Within optB88-vdW, wurtzite cadmium(II) telluride is found to have an elastic modulus C33 of 64.94 GPa, an elastic modulus C44 of 9.50 GPa, a Hill-averaged Poisson ratio of 0.377, an isotropic aggregate VP of 3.100 km s⁻¹, a speed of sound (shear waves, polycrystal) of 1.375 km s⁻¹ and a θD from the mean sound velocity of 139.8 K. As measured, CdTe (phase not stated) has a Debye temperature of 158 K (low-temperature limit). As measured, CdTe (zincblende, F-43m) has a Poisson's ratio of 0.41, a longitudinal speed of sound of 3.4 km/s (300 K) and a transverse speed of sound of 1.7 km/s (300 K).

Within GFN1-xTB (tight binding), c-boron monophosphide ((111) biaxial strain, ε = -1.5%) is found to have an average electron effective mass of 0.52 mₑ. Experimentally, unstrained BP (zincblende, F-43m) has an electron mass of 0.67 m_e (300 K).

Within revPBE, rock-salt barium sulphide ((111) biaxial strain, ε = -0.75%) is found to have a volume per atom of 34 Å³/atom. Measurements on unstrained BaS (Fm-3m) find a volume of 32.58 Å³/atom (diffraction).